DFT results

| formula | symmetry | case | method | remark | result | measured |
|---|---|---|---|---|---|---|
| orthorhombic Bi2 Na1 O12 Ti4 Tl1 | #38 | - | DFT-HSE06 | - | ΔHf -2.43 eV per atom | - |
| monoclinic Hf1 Te8 Ti2 Zr1 | #10 | -1.5% uniaxial strain along [100] | HSE06+D3(BJ) | - | theoretical band gap 0.00 eV | - |
| CrInTe4 | P2/m | - | DFT-HSE06 | - | electronic DOS in a window of about ±0.4 eV centered on the Fermi energy 0.357 states/eV per atom; largest single-site spin moment (m_max) 3.164 μB | - |
| cubic Br4 Si1 | #217 | at 2 GPa | HSE06+BSE | - | ground-state direct-exciton binding energy 1.260 eV; BSE refractive index at 589 nm 1.964 | - |
| tetragonal C4 Co1 Fe1 Mn2 | #82 | -1.2% uniaxial strain along [001] | DFT-HSE06 | - | electronic DOS in a window of about ±0.2 eV centered on the Fermi energy 0.244 states/eV per atom; electron spin polarization in an energy window around EF 18.11 %; largest single-site spin moment (m_max) 2.855 μB | - |
| trigonal Al3 As2 Ga3 P4 | #156 | - | PET-OMAD-S (machine-learned potential) | - | cell volume per atom 21.1 Å3/atom | - |
| 1T-NbS₂ | - | - | GFN1-xTB (tight binding) | - | cell volume per atom 15.3 Å3/atom | - |
| tetragonal Fe1 In1 Mn2 N1 | #123 | - | DFT-PBEsol | - | unit-cell parameter a 3.804 Å; lattice parameter c 3.859 Å; ρ_calc 8.761 g/cm3; mean NN distance 2.065 Å | - |
| monoclinic Hg1 Mg2 Se2 Te1 | #8 | - | DFT-HSE06 | - | ΔHf -0.93 eV per atom | - |
| monoclinic S1 Se4 Sn6 Te1 | #8 | at 4.5 GPa | PET-OMat-S (machine-learned potential) | - | cell volume per atom 25.9 Å3/atom | - |
| orthorhombic Co1 Fe1 Pt1 V1 | #47 | - | DFT-PBEsol | doubtful | electronic DOS in a window of about ±0.2 eV centered on the Fermi energy 0.595 states/eV per atom; average electron speed at the Fermi level 3.213 10⁵ m/s; electron spin polarization in an energy window around EF -53.74 %; polycrystalline shear modulus in the Voigt-Reuss-Hill approximation 145.9 GPa; VRH Young's modulus 362.0 GPa; largest single-site spin moment (m_max) 2.063 μB | - |
| rock-salt GeC | Fm-3m | - | DFT-r2SCAN | - | ΔHf 1.24 eV per atom | - |
| monoclinic As3 B1 In4 Sb2 | #8 | - | MACE-MPA-0 (machine-learned potential) | without LO-TO splitting | maximum zone-center phonon frequency (no LO-TO splitting) 456 cm-1 | - |
| triclinic Al2 As5 B1 Ga2 | #1 | P1 order with 63% unlike pairs | DFT (LDA) | doubtful: it includes the strain energy of another functional's geometry | ΔHf -0.23 eV per atom | - |
| tetragonal Cu1 Ga4 La2 Pd3 | #115 | -2.4% uniaxial strain along [100] | PBEsol+DMFT | - | largest lasting magnetic moment of any d shell in the paramagnetic regime 0.019 μB; largest instantaneous d-shell magnetic moment 0.755 μB; quasiparticle mass enhancement factor m*/mb 1.005 | - |
| trigonal Ge2 N1 Zr6 | #162 | - | SevenNet-0 (machine-learned potential) | - | c11 102.8 GPa; c12 110.6 GPa; c13 94.52 GPa; c33 150.4 GPa; c44 32.40 GPa | - |
| monoclinic Br1 Ga1 N1 | #12 | - | r²SCAN+rVV10 | without LO-TO splitting | maximum zone-center phonon frequency (no LO-TO splitting) 2407 cm-1 | - |
| monoclinic S3 Sc5 Se1 Si1 | #8 | - | DFT-r2SCAN | - | electronic DOS in a window of about ±0.2 eV centered on the Fermi energy 0.437 states/eV per atom | - |
| orthorhombic C1 Hf2 N1 | #25 | - | revTPSS | - | electronic DOS in a window of about ±0.4 eV centered on the Fermi energy 0.199 states/eV per atom | - |
| orthorhombic Hf2 O8 Ti1 W1 | #21 | - | DFT-PBEsol | - | electronic DOS in a window of about ±0.4 eV centered on the Fermi energy 0.440 states/eV per atom; electron spin polarization in an energy window around EF 50.46 %; largest single-site spin moment (m_max) 0.939 μB | - |
| rhombohedral F6 In1 Sb1 | #148 | -2.25% biaxial strain in the (0001) plane, other dimensions held | DFT-HSE06 | doubtful: it relaxed to a cell whose proportions differ from the given one's by over 8% | theoretical minimum direct energy gap 4.811 eV; hole eff. mass (directional harmonic avg.) 1.245 m₀; E(ε) − E(0) 3.017 meV/atom; mean in-plane stress (negative in compression) -0.375 GPa | - |
| tetragonal Fe4 Ni1 Pd2 Rh1 | #123 | - | MACE-MPA-0 (machine-learned potential) | - | c44 99.01 GPa; Poisson's ratio (Hill) 0.316; polycrystalline longitudinal sound velocity 5.292 km s⁻¹; shear sound speed (polycrystalline) 2.745 km s⁻¹; Debye temperature from elastic constants 385.7 K | - |
| hexagonal As2 Cu1 Ni1 Sr2 | #187 | - | DFT-PBEsol | - | electronic DOS in a window of about ±0.2 eV centered on the Fermi energy 0.465 states/eV per atom | - |
| NiCoGe | I4mm | - | DFT-r2SCAN | doubtful | ΔHf 0.04 eV per atom | - |
| In3Al2Sb5 | R3m | - | optB88-vdW | doubtful: it includes the strain energy of another functional's geometry | ΔHf -0.15 eV per atom | - |
| α-MoB2 | P6/mmm | +1% uniaxial strain along [1-100] | HISS | - | electronic DOS in a window of about ±0.2 eV centered on the Fermi energy 0.388 states/eV per atom; average electron speed at the Fermi level 8.048 10⁵ m/s; E(ε) − E(0) 0.871 meV/atom; uniaxial stress (tension positive) 3.591 GPa | - |
| trigonal Cd1 Cl6 Cs1 Ir1 | #149 | - | DFT-PBEsol | - | lowest zone-centre optic mode frequency (negative when imaginary) 41.96 cm-1; relative permittivity εr (electronic contribution, averaged over directions) 3.185; directionally averaged long-wavelength refractive index 1.784; birefringence Δn (ne − no) -0.206 | - |
| tetragonal As1 La1 Pt2 Sb1 | #129 | - | DFT-r2SCAN | - | ρ_calc 11.28 g/cm3; mean NN distance 2.742 Å; unit-cell parameter a 4.616 Å; lattice parameter c 10.03 Å; d_avg (Pt site to first-shell neighbours) 2.605 Å | - |
| tetragonal Fe4 Mn1 Pt15 | #123 | - | PET-OMat-S (machine-learned potential) | - | lowest zone-centre optic mode frequency (negative when imaginary) 38.14 cm-1 | - |
| hexagonal Nb3 Se8 V1 | #187 | - | SCAN+rVV10 | doubtful | cell volume per atom 21.7 Å3/atom | - |
| tetragonal Pt8 V1 | #139 | - | DFT-PBEsol | - | electronic DOS in a window of about ±0.2 eV centered on the Fermi energy 1.008 states/eV per atom | - |
| cubic CsPbBr₃ | #221 | -4.5% uniaxial strain along [001] | DFT-r2SCAN | - | hole eff. mass (directional harmonic avg.) 0.153 m₀; E(ε) − E(0) 15.50 meV/atom; uniaxial stress (tension positive) -2.810 GPa | unstrained CsPbBr3 (Pnma): hole mass = 0.26 m_e (angle-resolved photoelectron spectroscopy) |